We ran MN12-SX on rhombohedral boron nitride (at 2 GPa) and found that its calculated minimum direct energy gap is 6.337 eV. In experiments on BN (hexagonal (layered), P63/mmc), the smallest direct gap is 6.42 eV (film, 300 K, photocurrent excitation spectroscopy).

When TiPdAu (I4mm) is calculated with r2SCAN, the average volume per atom is 16 Å3/atom.

We ran PBEsol on lithium hexafluorogermanate (P-31m) (on the lattice of Li2SnF6) (remark: doubtful: two programs disagree under PBEsol) and found that its lowest ω_opt(Γ) (< 0 if imaginary) is -33.48 1/cm.

When Nb3Te2 (I4/mmm) (-1% biaxial strain in the (001) plane) is calculated with MN15-L, the calculated Eg is 0.0 eV.

When chromium disilicide (P4/mmm) is calculated with rVV10 (remark: not the ground state), the density of states N(E) averaged over approximately EF ± 0.2 eV is 0.641 states/eV per atom, the mean Fermi velocity ⟨vF⟩ is 3.045 10⁵ m/s, the spin polarization near the Fermi level is -23.26 %, the polycrystalline shear modulus in the Voigt-Reuss-Hill approximation is 80.33 GPa, the Hill-averaged Young's modulus is 201.8 GPa and the stiffness matrix element C11 is 196.8 GPa. When CrSi2 (P6222) is measured, the shear modulus is 147 GPa and the Young's modulus is 354.6 GPa.

We ran LDA on wurtzite gallium monoarsenide (P63mc) (+1.5% biaxial strain in the (11-20) plane) and found that its average volume per atom is 22 Å3/atom. Experiment gives unstrained GaAs (F-43m) a volume of 22.59 Å³/atom (diffraction).

We ran optB88-vdW on CoPd5 (Cmmm) and found that its net magnetization is 0.6 μB/atom.

We ran PBEsol on MoCuNi2 (I-4m2) and found that its density of states N(E) averaged over approximately EF ± 0.2 eV is 1.030 states/eV per atom, its mean Fermi velocity ⟨vF⟩ is 2.170 10⁵ m/s, its polycrystalline shear modulus in the Voigt-Reuss-Hill approximation is 66.07 GPa, its Hill-averaged Young's modulus is 181.4 GPa, its stiffness matrix element C11 is 297.9 GPa and its stiffness matrix element C12 is 206.4 GPa.

We ran r2SCAN on NbCo3Si4 (R3) and found that its average volume per atom is 12 Å3/atom.

When CsRbK4Te2H2 (I4/mmm) (-4.5% uniaxial strain along [110], other dimensions held) is calculated with HSE06, the calculated Eg is 3.1 eV.

When La2NiZn (Amm2) is calculated with SevenNet-l3i5 (machine-learned potential) (remark: doubtful: it relaxed to a cell whose proportions differ from the given one's by over 8%; without LO-TO splitting), the maximum zone-center phonon frequency (no LO-TO splitting) is 146 1/cm.

We ran GW (G0W0 from r²SCAN) on Sr2H4SeS3 (Cm) and found that its calculated minimum direct energy gap is 5.611 eV.

When Ba4Cu3Au (P-6m2) is calculated with r²SCAN+SOC, the calculated Eg is 0.0 eV.

We ran PBEsol on Fr2AgAu5S4 (P-1) and found that its shear sound speed (polycrystalline) is 0.856 km/s and its elastic-constant Debye temperature TD is 91.91 K.

We ran MACE-MPA-0 (machine-learned potential) on GaAlN2 (R-3m) and found that its average volume per atom is 9 Å3/atom.

When SrMg2PtPb (Fmm2) is calculated with r2SCAN, the calculated Eg is 0.0 eV.

When CsCaLaBr6 (P312) is calculated with r²SCAN+SOC, the enthalpy of formation is -2.4 eV atom⁻¹.

When CdBe4S2Se3 (Imm2) is calculated with PBEsol (remark: without LO-TO splitting), the maximum zone-center phonon frequency (no LO-TO splitting) is 597 1/cm.

We ran r2SCAN on CsLiI2 (P4/nmm) (-1.5% uniaxial strain along [001]) and found that its lowest ω_opt(Γ) (< 0 if imaginary) is 22.06 1/cm, its direction-averaged optical dielectric constant is 3.056, its direction-averaged n(0) is 1.748 and its optical anisotropy Δn (ne − no) is -0.030.

We ran MACE-MPA-0+D3(BJ) (machine-learned potential) on Sb2Te5 (C2/m) (remark: doubtful: it relaxed to a cell whose proportions differ from the given one's by over 8%) and found that its average volume per atom is 33 Å3/atom.

When MgPd2Ga (P63/mmc) is calculated with MACE-MPA-0 (machine-learned potential), the bulk modulus B0 is 89 GPa.

When Bi2AsN (P4/mmm) is calculated with HISS, the lowest ω_opt(Γ) (< 0 if imaginary) is -306.0 1/cm.

We ran r2SCAN on Cs3Rb5Se4 (Pm) and found that its enthalpy of formation is -1.3 eV atom⁻¹.

We ran r2SCAN on BaCuSn3 (I4mm) and found that its lowest ω_opt(Γ) (< 0 if imaginary) is 67.80 1/cm.